ZnPbO2 (space group P4mm)
functional: GGA-PBE
remark: doubtful: it includes the strain energy of another functional's geometry
E_form: -1.03 eV atom⁻¹

ordered Co2Ge0.5Sn0.5 (space group P-6m2)
functional: GGA-PBEsol
E_form: 0.03 eV atom⁻¹

ordered WS1.5Se0.5 (space group P21/m)
functional: PBE+D3(BJ)
E_form: -0.86 eV atom⁻¹

Cl1 Cs1 I2 Sn1 (space group Pmmm)
functional: PET-OMat-S (machine-learned potential)
E_form: -1.22 eV atom⁻¹

ordered SnS0.5Se0.5 (space group C2/m)
functional: PW91
E_form: -0.54 eV atom⁻¹

Pb3 S2 Se1 (space group P-3m1)
functional: GGA-PBE
E_form: -0.55 eV atom⁻¹

ordered Sn1.5Ge0.5C (space group I-4m2)
functional: DFT-LDA
E_form: 0.60 eV atom⁻¹

I1 N1 Sb4 (space group P3m1)
functional: DFT-LDA
E_form: 0.21 eV atom⁻¹

As1 In1 P1 Sb1 (space group Pmm2)
functional: PET-MAD-S 1.6 (machine-learned potential)
E_form: -0.04 eV atom⁻¹

ZrVF6 (space group I4/mmm)
functional: BLYP
remark: doubtful: it includes the strain energy of another functional's geometry
E_form: -3.49 eV atom⁻¹

Ga2 In1 N3 (space group P63mc)
functional: revPBE
remark: doubtful: it includes the strain energy of another functional's geometry
E_form: -0.03 eV atom⁻¹

ordered HgS0.5Se0.5 (space group P3m1)
functional: PET-OMAD-S+D3(BJ) (machine-learned potential)
E_form: -0.18 eV atom⁻¹

Au1 Cd1 (space group Pnma)
functional: GGA-PBE
remark: doubtful: it includes the strain energy of another functional's geometry
E_form: -0.16 eV atom⁻¹
experimental value: Au1 Cd1 (Pm-3m): formation enthalpy = -37.8 kJ/mol

Ag1 F6 Rb2 Ti1 (space group Fm-3m)
functional: r2SCAN+rVV10
remark: doubtful: it includes the strain energy of another functional's geometry
E_form: -2.96 eV atom⁻¹

La1 Na1 Si4 (space group Pmmm)
functional: GGA-PBEsol
E_form: -0.26 eV atom⁻¹

B1 F4 In1 Te1 (space group F-43m)
functional: DFT-LDA
E_form: -2.12 eV atom⁻¹

Cl1 F3 Sr2 (space group R3m)
functional: GGA-PBE
E_form: -3.55 eV atom⁻¹

P1 Ta1 (space group P-6m2)
functional: rSCAN
E_form: -1.05 eV atom⁻¹

γ-TiAl
functional: PET-OMat-S (machine-learned potential)
E_form: -0.41 eV atom⁻¹
experimental value: formation enthalpy = -72.7 kJ/mol

MoPtSi (space group F-43m)
functional: GGA-PBEsol
E_form: 0.06 eV atom⁻¹

Bi1 Cu1 H4 (space group R-3m)
functional: GGA-PBE
E_form: 0.58 eV atom⁻¹

ordered Sn0.5Si0.5C (space group P3m1), ordered, space group P3m1, 25% unlike pairs
functional: r²SCAN
remark: doubtful: it includes the strain energy of another functional's geometry
E_form: 0.36 eV atom⁻¹

Ge4 Ta2 Ti1 V1 (space group P2/m)
functional: GGA-PBEsol
E_form: -0.10 eV atom⁻¹

Hf1 Nb1 Pt1 Se6 (space group P3m1)
functional: AM05
remark: doubtful: it includes the strain energy of another functional's geometry
E_form: -0.81 eV atom⁻¹

Au2 C1 Na4 Te1 (space group Amm2)
functional: revTPSS
remark: doubtful: it includes the strain energy of another functional's geometry
E_form: -0.02 eV atom⁻¹

ordered Cd0.25Mg0.75Te (space group P-4m2)
functional: PET-MAD-S 1.6 (machine-learned potential)
E_form: -0.96 eV atom⁻¹

α-ZrSi (space group Pnma)
functional: DFT-LDA
E_form: -1.03 eV atom⁻¹
experimental value: formation enthalpy = -35.3 kcal/mol (B27, 298 K)

ordered Hf0.5Zr0.5N (space group P4/mmm)
functional: rev-vdW-DF2
E_form: -2.03 eV atom⁻¹

C4 Fe1 Sc3 (space group Immm)
functional: GGA-PBEsol
remark: doubtful: it includes the strain energy of another functional's geometry
E_form: -0.52 eV atom⁻¹

Hg1 Mg2 S5 Sn2 (space group I4/mmm)
functional: vdW-DF-cx
E_form: -0.96 eV atom⁻¹

Co5 Pd1 (space group P-6m2)
functional: LAK
remark: doubtful: it includes the strain energy of another functional's geometry
E_form: 0.06 eV atom⁻¹

Al1 La1 N4 Sc2 (space group P2/m)
functional: GGA-PBE
E_form: -1.25 eV atom⁻¹